DFT results

Q: What does PET-OMat-S (machine-learned potential) give for L10 FeNi in P4/mmm, #123 (+2% biaxial strain in the (110) plane)?
A: The volume per atom is 11.3 A^3/atom.
As measured, unstrained FeNi (P4/mmm) has a volume of 11.49 Å³/atom (diffraction).